Simulation summary

NiRuSc₂ (P4/mmm), at 20 GPa / HSE / theoretical E_gap 0.00 eV
ZrV4W (F-43m), at 6 GPa / OFR2 / theoretical E_gap 0.00 eV
weberite-type La3TaO7 (Cmcm), -2% uniaxial strain along [010] / rev-vdW-DF2 / theoretical E_gap 3.46 eV [measured: unstrained La3TaO7 (orthorhombic weberite, Cmcm): band gap = 4.6 eV]
ordered InAs₀.₅Sb₀.₅ (Pmm2) / r²SCAN / theoretical E_gap 0.00 eV [measured: InAs0.5Sb0.5 (alloy, zinc blende, F-43m): band gap = 0.11 eV (film, 5 K, magneto-infrared transmission)]
CdSr₂O₃ (Immm) / HSE / theoretical E_gap 3.23 eV
ZnCdMgSe₃ (P3m1) / GGA-PBEsol / theoretical E_gap 0.98 eV
CuSrF₄ (I4/mcm) / TASK / theoretical E_gap 2.16 eV
ordered InAs₀.₈Sb₀.₂ (R3m), at 1.5 GPa / r²SCAN0 / theoretical E_gap 0.81 eV
ZnPd₃ (P6̄m2), on the lattice of Cu3Zn / HSE12s / theoretical E_gap 0.00 eV
Na2LiRhH6 (P-3m1), -0.8% biaxial strain in the (0001) plane / TASK / theoretical E_gap 4.25 eV
GaAl2N2As (Cm) / HSE (remark: doubtful) / theoretical E_gap 0.22 eV
Zn₂CdSe₂S (Cc) / MS-B86bl / theoretical E_gap 1.50 eV